DFT results

Task: estimate the r2SCAN+rVV10 result for cubic RbMoO₃ [Pm3̄m, No. 221].
Answer: volume per atom 12.4 Å³ per atom

Task: estimate the DFT-r2SCAN result for tetragonal Sr₄AuAsS₂ [I4/mmm, No. 139].
Answer: volume per atom 29.9 Å³ per atom

Q: What does DFT-r2SCAN give for AgNb2Se4 [Cmce]?
A: The volume per atom is 22.9 Å³ per atom.

Q: What does r2SCAN+rVV10 give for RbNaBa5Sc4Sn4 [I4mm]?
A: The volume per atom is 39.2 Å³ per atom.

Q: What does DFT-r2SCAN give for monoclinic HfAs₂O₇ (hafnium pyroarsenate) [Cc, No. 9]?
A: The volume per atom is 14.7 Å³ per atom.

Q: What does DFT-r2SCAN give for monoclinic LaSb₃S₆ [P2₁/c, No. 14]?
A: The volume per atom is 25.7 Å³ per atom.

Q: What does DFT-r2SCAN give for SrLaAlO4 [I4mm]?
A: The volume per atom is 12.7 Å³ per atom.

Q: What does DFT-r2SCAN give for tetragonal LaW₄B₄ [P4₂/n, No. 86]?
A: The volume per atom is 13.9 Å³ per atom.

Q: What does r2SCAN+rVV10 give for monoclinic Ca₆Ag₂SnTe₃ [C2/m, No. 12]?
A: The volume per atom is 31.6 Å³ per atom.

Task: estimate the PBE0 result for triclinic Y₇AlGeSi₇O₂₈ [P1, No. 1].
Answer: volume per atom 12.6 Å³ per atom

Task: estimate the DFT-r2SCAN result for cubic TaRhGe [F4̄3m, No. 216].
Answer: volume per atom 17.4 Å³ per atom

Task: estimate the rev-vdW-DF2 result for orthorhombic Nb₂O₅ (niobium pentoxide) [Pbam, No. 55].
Answer: volume per atom 12.4 Å³ per atom
Experiment gives Nb2O5 (C2/c) a volume of 11.91 Å³/atom (diffraction).